Computed values

| Formula | Space group | System | Functional | Remark | Result | measured |
|---|---|---|---|---|---|---|
| HfZrSi2O8 | I-4m2 | - | HSE03 | - | theoretical minimum direct band gap 6.758 eV | - |
| PbSiGe2 | P-4m2 | on the lattice of SnSiGe2 | PBEsol | doubtful | electronic density of states near the Fermi level (within about 0.2 eV) 0.088 states/eV per atom | - |
| TiIrCo2 | P4/mmm | - | PBEsol | - | lowest Γ-point phonon frequency excluding acoustic modes (imaginary reported as negative) 167.9 cm^-1 | - |
| ordered SnS0.5Se0.5 | No. 31 | - | rVV10 | - | ΔE_f -0.54 eV/atom | - |
| L12 Fe3Ni | - | -1% axial strain in the [001] direction | MACE-MPA-0 (machine-learned potential) | - | energy difference ΔE with respect to the unstrained lattice 0.167 meV per atom; applied uniaxial stress (σ > 0 for tension) -0.434 GPa | - |
| SnSiS2Se2 | C2 | +1.5% biaxial strain in the (001) plane | CHGNet 0.3.0 (machine-learned potential) | - | energy difference ΔE with respect to the unstrained lattice 0.740 meV per atom; average of the two in-plane principal stresses (tension taken as positive) 0.268 GPa | - |
| HfSnP2I2 | No. 6 | - | MACE-MPA-0 (machine-learned potential) | doubtful: it includes the strain energy of another functional's geometry | ΔE_f -0.39 eV/atom | - |
| ZrSiC2 | No. 160 | at 7.5 gigapascals | PBEsol | - | theoretical band gap 0.55 eV | - |
| wurtzite zinc sulfide | No. 186 | - | PBE0 | - | theoretical minimum direct band gap 3.966 eV | band gap 3.91 eV (2H, 2 K, gap at Gamma) |
| W2AgNi | No. 47 | - | PBE | - | ΔE_f 0.47 eV/atom | - |
| cubic CaTiO3 | Pm-3m | - | HSE06 | - | theoretical band gap 3.37 eV | CaTiO3 (Pnma): band gap 3.2 eV (powder, 295 K, UV-vis absorption) |
| Sr3SiSe | P3m1 | - | PBE | - | ΔE_f -0.76 eV/atom | - |
| AlMn | No. 123 | - | LDA | not the ground state | magnetic moment per atom 0.00 μB/atom | - |
| Li3NiC4 | No. 71 | - | PBEsol | - | V/N 9.9 Å^3/atom | - |
| NaAuSe | No. 67 | - | PBE | - | V/N 33.4 Å^3/atom | - |
| ordered AlSb0.5As0.5 | No. 156 | - | PBE+D3(BJ) | - | electron effective mass 0.11 m_0 | - |
| ScAl3O6 | No. 146 | biaxial ε_∥ = -1.5%, (0001) plane | rigid-ion Morse (force field) | - | V/N 9.0 Å^3/atom | - |
| HfTe2 | P-3m1 | - | PBE+D3(BJ) | - | V/N 28.6 Å^3/atom | - |
| Ta2SSe3 | R3m | -3% biaxial strain in the (0001) plane | PBE+D3(BJ) | - | (0001) out-of-plane strain 1.029 % | - |
| AlN (aluminum nitride) | No. 194 | +0.75% axial strain in the [11-20] direction | PBEsol | - | theoretical minimum direct band gap 4.949 eV | AlN (F-43m): smallest direct gap 5.93 eV (film, spectroscopic ellipsometry) |
| TiO2 (titanium dioxide) | No. 180 | biaxial ε_∥ = -4.5%, (11-20) plane | GFN1-xTB (tight binding) | - | V/N 16.4 Å^3/atom | unstrained TiO2 (P42/mnm): volume 10.38 Å³/atom (diffraction) |
| ordered Si1.5Ge0.5C | No. 9 | - | PBEsol | - | V/N 13.3 Å^3/atom | - |
| Co2Ni2Pd | No. 166 | - | PET-OMat-S (machine-learned potential) | - | C44 76.13 GPa; isotropic Poisson ratio (VRH) 0.285; isotropic aggregate V_P 5.553 km s⁻¹; aggregate shear-wave velocity V_S 3.046 km s⁻¹; Debye temperature from elastic wave velocities 443.0 K | - |
| PdNiGe2 | No. 11 | - | r2SCAN+rVV10 | doubtful: it includes the strain energy of another functional's geometry | ΔE_f -0.35 eV/atom | - |